{"compound": "Cs2Ge2Br3I3", "space_group": "Pmmm", "system": "on the lattice of Cs2Sn2Br3I3", "method": "DFT (PBEsol)", "calculated smallest direct gap [eV]": 0.940}
{"compound": "rhombohedral MgSnO3", "space_group": "R-3", "system": "at the lattice parameters of MgTiO3", "method": "DFT (PBE)", "calculated smallest direct gap [eV]": 3.479}
{"compound": "tetragonal Ce3ZrO8", "space_group": "P4/mmm", "system": "initialized in the P-4m2 phase", "method": "PBE+U", "calculated smallest direct gap [eV]": 2.292}
{"compound": "NaCl", "system": "at 3 GPa", "method": "HSE06@PBE", "calculated smallest direct gap [eV]": 6.915, "experiment": "NaCl (Fm-3m) at ambient pressure: band gap 8.8 eV (single crystal, approximate, from Wannier-Mott exciton series limit)"}
{"compound": "Ga2Se2Te", "system": "two-dimensional (2D) nanosheet, at the lattice parameters of Sb2Se2Te", "method": "r2SCAN meta-GGA", "remark": "doubtful: the gap is so narrow that the bands may be crossed or inverted", "calculated smallest direct gap [eV]": 0.284}
{"compound": "hexagonal ordered ScGa0.5Al0.5O3", "space_group": "P-6m2", "system": "uniaxial [0001] strain of +1.6%, laterally clamped", "method": "DFT (PBE)", "calculated smallest direct gap [eV]": 3.287}
{"compound": "MgCd3Hg3Te7", "space_group": "R3m", "method": "RPBE", "calculated smallest direct gap [eV]": 0.421}
{"compound": "trigonal ordered MoS0.25Se1.75", "space_group": "P3m1", "method": "GLLB-SC", "calculated smallest direct gap [eV]": 1.136}
{"compound": "monoclinic ordered Ge0.5Si0.5O2", "space_group": "C2/m", "system": "at 3 GPa", "method": "HSE06@PBE", "calculated smallest direct gap [eV]": 5.110}
{"compound": "anatase TiO2", "method": "LDA+U", "calculated smallest direct gap [eV]": 2.957, "experiment": "smallest direct gap 3.5 eV (anatase)"}
{"compound": "GaTe", "system": "two-dimensional (2D) nanosheet, ε_biax = +0.8% in plane", "method": "HSE06 hybrid DFT", "calculated smallest direct gap [eV]": 2.200}
{"compound": "monoclinic ordered Mg0.5Zn0.5O", "space_group": "C2/m", "system": "ε_biax = -1.5% in the (001) plane", "method": "r2SCAN meta-GGA", "calculated smallest direct gap [eV]": 3.273, "experiment": "Mg0.5Zn0.5O (alloy, P63mc): band gap 4.5 eV (film)"}